r2SCAN+rVV10 predicts that the (001) surface plane of white tin (Sn) (film thickness 11.1 Å) has a calculated E_g of 0.00 eV. When bulk Sn (I41/amd) is measured, the band gap is 0 eV (a metal, no gap). HSE06@PBE predicts that Ge2CO2 [I-4m2] has a calculated minimum direct band gap of 2.741 eV.